r2SCAN+U gives Ni8La15BaO32 (space group P1) a volume of 13.7 Å³ per atom.

r2SCAN meta-GGA predicts that the (100) surface of LiNiSn (space group Pmmn) (no spin) has a surface energy of 0.69 J/m².

r2SCAN+rVV10 predicts that PdCaO2 (space group P4/mmm) has a density of 5.93 g/cm³, an energy above competing phases of 168 meV/atom, a cohesive energy of 4.94 eV/atom and a states at Fermi level of 0.40 per eV per atom.

r2SCAN meta-GGA predicts that Ag7Ga8MoTe4S12 (space group P1) has a formation energy of -0.46 eV per atom.

r2SCAN meta-GGA predicts that AcNi2As2 (space group P21/m) has a density of 8.86 g/cm³, an energy above competing phases of 24 meV/atom, a cohesive energy of 4.57 eV/atom and a states at Fermi level of 0.45 per eV per atom.

r2SCAN meta-GGA predicts that WO2F (space group P4/mmm) has a formation energy of -2.34 eV per atom.

HSE06 hybrid DFT predicts that BiGdO3 (space group P21/m) has a theoretical least direct gap of 3.34 eV. Experiment gives BiGdO3 (fluorite-type cubic, Fm-3m) a band gap of 2.25 eV (powder, UV-Vis diffuse reflectance).

r2SCAN meta-GGA predicts that the (111) facet of Ga2Fe (space group P4/mmm) has a surface energy of 1.47 J/m².

r2SCAN meta-GGA predicts that MgCoGa2 (space group P21/c) has a shear modulus of 63 GPa and a Young's modulus of 156 GPa.

HSE06, as a correction to r2SCAN+rVV10 predicts that the (0001) facet of magnesium thioaluminate (space group R-3m) has an ionisation energy by HSE06 at the most stable face of 5.95 eV and an electron affinity by HSE06 of 2.94 eV.

r2SCAN meta-GGA gives TiZn4Mg11S16 (space group P1) a volume of 21.9 Å³ per atom.

r2SCAN meta-GGA gives scandium(III) sulfide (space group R-3c) a formation energy of -2.16 eV per atom. In the lab, Sc2S3 (Fddd) shows a formation enthalpy of -1171.5 kJ/mol, or -2.4284 eV/atom (298 K).

r2SCAN+rVV10 gives TlSi6 (space group R-3m) (nonmagnetic calculation) a theoretical band gap of 0.00 eV.

HSE06 hybrid DFT predicts that Mg3CdO4 (space group I4/mmm) has a theoretical least direct gap of 4.70 eV and a theoretical band gap with spin-orbit coupling of 2.79 eV.

r2SCAN+rVV10 gives ScHf2Ge4VSe12 (space group P312) (remark: the magnetic order is undecided) a largest atomic moment of 2.05 μB, a magnetisation of 0.05 T, a size of the spin polarisation at Fermi level of 74 % and a lead of parallel spins over the best other order of 0.0 meV per magnetic atom.

r2SCAN meta-GGA predicts that Al7CuSc4 (space group R-3m) has a mean energy of a set of vacancies of 1.55 eV.